Within HSE06+BSE, ordered K0.5Na0.5Sr0.5Ca0.5Br3 in R3 is found to have a refractive index at 589 nm with excitons of 1.872.
Within DFT (r2SCAN), the Fe_Cu defect in triclinic CuWO4 (on 1 of 4 sublattice sites) (remark: not the ground state) is found to have a lattice constant a of 4.663 Å, a lattice constant b of 4.892 Å, a lattice constant c of 5.781 Å, a mean distance from the doped site to its 4 nearest neighbours of 1.973 Å and a change in volume per atom of -1.496 %.
Si substituting for As in Ta4C2SbAs in P-6m2 (1 in 4) was studied in PET-OMAD-S (machine-learned potential), where its substitution energy equals 0.41 eV.
The Sc_Ti defect (site 2 of 3) in Al1 Cu2 Ti1 in P4mm (on 1 of 12 sublattice sites) was studied in PET-MAD-S 1.6 (machine-learned potential), where its substitution energy equals 0.31 eV.
Pd1 Pt4 Ru1 (110) in P4/mmm (3.9 Å slab) was studied in optB88-vdW, where its work function equals 5.83 eV.
Within DFT (r2SCAN), the H_O defect (2-fold site) in β-ZnMoO4 (on 1 of 16 sublattice sites) (remark: doubtful) is found to have a calculated widest gap near the Fermi level of 1.670 eV. As measured, ZnMoO4 (P2/c) has an optical gap of 3.17 eV (at an unstated temperature, by optical absorption, on a powder of microcrystals).
A neutral Zn-on-Cd antisite in MgCdZn2Te4 in Pm (32-atom cell, from the pure elements) was studied in r2SCAN+D4, where its defect formation energy equals -0.05 eV.
Within DFT (PBEsol), Ga1 O3 V1 (010) in Cmcm (18.1 Å slab) (remark: not the ground state) is found to have a work function of 3.34 eV.
Within TM, the Sb_Al defect in A15 Nb3Al in Pm-3n (on 1 of 8 sublattice sites) (remark: doubtful: it includes the strain energy of another functional's geometry) is found to have a substitution energy of -0.72 eV.
Al2 Co1 Ni2 (001) in I4/mmm (7.2 Å slab) was studied in DFT (PBEsol), where its work function equals 4.86 eV.
The (010) surface of RbK2Cl3 in Immm (12.7 Å film) was studied in DFT (LDA) (remark: doubtful: it includes the strain energy of another functional's geometry), where its surface energy equals 0.18 J/m².
Within DFT (r2SCAN), hexagonal ZrO (10-10) in P-62m (7.6 Å slab) is found to have a surface energy of 2.43 J/m².
The In_Ga defect (site 1 of 2) in ordered Ga0.75Al0.25Sb in P-4m2 (on 1 of 12 sublattice sites) was studied in PET-OMAD-S (machine-learned potential), where its substitution energy equals 0.19 eV.
Mg2 Ni1 Si1 in P63/mmc was studied in DFT (PBEsol), where its elastic constant C33 equals 106.1 GPa, its elastic constant C44 equals 57.04 GPa, its Poisson's ratio (Hill average) equals 0.217, its longitudinal speed of sound in a polycrystal equals 6.733 km/s, its transverse speed of sound in a polycrystal equals 4.049 km/s and its elastic Debye temperature equals 535.2 K.
Within DFT (LDA), the neutral Va_Ba defect in Ba2 O9 V5 in P4/mmm (vs. pure elements, 32 atoms/cell) (remark: doubtful: it includes the strain energy of another functional's geometry) is found to have a defect formation energy of 6.18 eV.
Al3 Cu1 Ru2 (010) in Cmmm (6.2 Å slab) was studied in BEEF-vdW, where its work function equals 4.91 eV.
Within PET-OMAD-S (machine-learned potential), the In_Pd defect (site 2 of 4) in Au2 Pd9 Pt1 in P4/mmm (on 1 of 18 sublattice sites) is found to have a substitution energy of -1.63 eV.
Pt2 Sc1 Sr1 Zn1 (100) in I-4m2 (6.3 Å slab) was studied in hybrid DFT (HSE06), where its density of states within about 0.2 eV of the Fermi level equals 0.327 states/eV per atom.
P1 Sb3 Ti1 in Pm was studied in DFT (r2SCAN), where its volume equals 24.1 Å³ per atom.
Within rVV10, Al1 Cu5 (10-10) in P-62m (15.3 Å slab) (remark: doubtful: it includes the strain energy of another functional's geometry) is found to have a surface energy of 1.75 J/m².
Within DFT (r2SCAN), the neutral Va_Mo defect in Mo1 Si1 V2 in P42/mmc (32 atoms per supercell) (remark: doubtful: the average over energy may be far from the value at the Fermi level itself, and can even change the other way) is found to have a density of states within about 0.4 eV of the Fermi level of 0.737 states/eV per atom.
Within DFT (r2SCAN), the Pt_Ag defect (site 6 of 6) in Ag2 Cu1 in P3m1 (on 1 of 24 sublattice sites) is found to have a lattice constant a of 2.825 Å, a lattice constant c of 20.08 Å, a mean distance from the doped site to its 12 nearest neighbours of 2.787 Å and a change in volume per atom of -0.402 %.
Within rVV10, a 2D form of Pt2 Se10 Ta2 Ti1 in Cm (number of layers: 1) is found to have a density of states within about 0.2 eV of the Fermi level of 0.368 states/eV per atom.
Within SevenNet-l3i5 (machine-learned potential), the Zn_Ga defect in ordered In0.5Ga0.5As0.5Sb0.5 in P3m1 (on 1 of 9 sublattice sites) is found to have a substitution energy of 0.01 eV.